{"compound": "UGa₂SrBr₈", "space_group": "P2/m", "method": "HSE06 hybrid DFT", "computed E_gap [eV]": 2.11}
{"compound": "Li2AgReCl8", "space_group": "P2/m", "method": "HSE06 hybrid DFT", "computed E_gap [eV]": 0.83}
{"compound": "Rh₃Ni₂Ca₂B₄", "space_group": "Fmmm", "method": "r2SCAN meta-GGA", "computed E_gap [eV]": 0.00}
{"compound": "(H₃O)Br·H₂O", "space_group": "P2₁/c", "method": "HSE06 hybrid DFT", "computed E_gap [eV]": 5.72}
{"compound": "CdI2-type GeI2", "space_group": "P-3m1", "method": "HSE06 hybrid DFT", "computed E_gap [eV]": 2.58, "experiment": "band gap = 2.59 eV (optical measurement)"}
{"compound": "Ni₃Na₂F₈", "space_group": "C2/m", "method": "HSE06 hybrid DFT", "computed E_gap [eV]": 6.16}
{"compound": "NiCoAs", "space_group": "Amm2", "method": "HSE06 hybrid DFT", "computed E_gap [eV]": 0.00}
{"compound": "ZnMg₆Sb", "space_group": "Amm2", "method": "r2SCAN meta-GGA", "computed E_gap [eV]": 0.00}
{"compound": "ThRb₂I₅Br", "space_group": "I4mm", "method": "HSE06 hybrid DFT", "computed E_gap [eV]": 3.78}
{"compound": "PtCs₂", "space_group": "P6₃/mmc", "method": "HSE06 hybrid DFT", "computed E_gap [eV]": 2.57}
{"compound": "Ga₄Ni₂CoSc", "space_group": "R3̄m", "method": "r2SCAN meta-GGA", "computed E_gap [eV]": 0.00}
{"compound": "NbCaSbO₆", "space_group": "P3̄1c", "method": "HSE06 hybrid DFT", "computed E_gap [eV]": 4.42}
{"compound": "Zn₆Cu₅Ni", "space_group": "Immm", "method": "r2SCAN meta-GGA", "computed E_gap [eV]": 0.00}
{"compound": "cubic double perovskite ReZnBa₂O₆", "method": "HSE06 hybrid DFT", "computed E_gap [eV]": 1.34}
{"compound": "ScSeAt", "space_group": "Pmmn", "method": "HSE06 hybrid DFT", "computed E_gap [eV]": 1.97}
{"compound": "K2PaPuSe4", "space_group": "P2/m", "method": "r²SCAN+rVV10", "computed E_gap [eV]": 0.00}